WVO4 in I41md by r2SCAN → average DOS within approximately ±0.4 eV of the Fermi level 0.356 states/eV per atom
Ge$_{4}$Sn$_{4}$S$_{2}$Te$_{5}$Se in #10, ε$_{biax}$ = -1.5% in the (001) plane by PET-OMAD-S (machine-learned potential) → volume per atom 25.5 Å3/atom
In$_{4}$Al$_{2}$PAs$_{5}$ in #156 by GAM → compression modulus 48 GPa
La3Y3P2As4 in C2, +1.5% uniaxial strain along [010] by r2SCAN → average DOS within approximately ±0.4 eV of the Fermi level 0.085 states/eV per atom, strain energy 2.062 meV/atom, uniaxial stress σ (positive in tension) 1.670 GPa
Lu$_{2}$Pb$_{2}$O$_{7}$ in #227 by MACE-MPA-0 (machine-learned potential) → volume per atom 13.5 Å3/atom
HgZn3S2Se2 in Pmm2 by HSE06 → calculated density 5.601 g/cc, ⟨d$_{NN}$⟩ 2.428 Å, a-axis lattice constant 3.996 Å, unit-cell parameter b 4.017 Å, unit-cell parameter c 11.43 Å, mean distance d$_{avg}$ of the 4 nearest atoms from the Hg site 2.595 Å
hollandite TiO2 in I4/m by r2SCAN → volume per atom 12.9 Å3/atom; vs experiment: TiO2 (P42/mnm): volume 10.39 Å³/atom (diffraction)
KNbO$_{3}$ (potassium metaniobate) in #221, 12 GPa by MVS → computed energy gap 2.19 eV
K$_{4}$NiPdS$_{4}$ in #12, ε$_{biax}$ = -1.2% in the (001) plane by PBEsol → strain energy 1.368 meV/atom, average in-plane stress (σ$_{xx}$ + σ$_{yy}$)/2 (tensile > 0) -0.731 GPa
MnFe2 in Fmmm by MEAM (force field) → G$_{VRH}$ 74.23 GPa, VRH Young's modulus 193.1 GPa, Hill-averaged Poisson ratio 0.301, longitudinal sound velocity v$_{l}$ (polycrystalline) 5.797 km s⁻¹, transverse sound velocity v$_{t}$ of the polycrystalline aggregate 3.094 km s⁻¹, Debye temperature derived from elastic moduli 450.8 K
CaZnCdTeO$_{6}$ in #146 by HSE06 → computed min. direct gap 3.660 eV, median optical excitation energy 11.11 eV
CrAs2 in P-6m2 by r2SCAN → compression modulus 108 GPa
Ta$_{2}$Pd in #140 by EAM (force field) → lowest ω$_{opt}$(Γ) (< 0 if imaginary) 54.62 cm^-1
Ta in Fm-3m by LDA → volume per atom 17.7 Å3/atom; vs experiment: Ta (P-421m): volume 18.34 Å³/atom (diffraction)
CrCu3 in Pmmn by MS0 → total magnetic moment per atom 0.00 Bohr magnetons per atom
SrCaIr3Rh in R-3m by PET-MAD-S 1.6 (machine-learned potential) → volume per atom 18.4 Å3/atom
ScTaPt4Ga2 in No. 187, on the lattice of ScTaNi4Ga2 by PBEsol → average DOS within approximately ±0.2 eV of the Fermi level 0.365 states/eV per atom
InGa$_{6}$P$_{4}$Sb$_{3}$ in #8, uniaxially strained by +1% along [010] by HSE06 → computed min. direct gap 0.801 eV, median optical excitation energy 4.264 eV
Gd$_{2}$Ni$_{8}$GaGe in #71 by PBEsol → total magnetic moment per atom 1.18 Bohr magnetons per atom
MgHf2Pt4Zn in R-3m, +2.4% uniaxial strain along [0001] by vdW-DF-cx → average DOS within approximately ±0.2 eV of the Fermi level 0.497 states/eV per atom
MgHg$_{2}$ZnTe$_{4}$ in #115, uniaxially strained by -1% along [001] by DD-RSH-CAM → computed energy gap 1.33 eV
Pd$_{2}$CuSn$_{4}$ in #12 by WC → computed energy gap 0.00 eV
GeSiC$_{2}$ in #156 by r2SCAN → volume per atom 11.5 Å3/atom
Fe$_{2}$S$_{3}$ (iron sesquisulfide) in #163 by r2SCAN → total magnetic moment per atom 0.41 Bohr magnetons per atom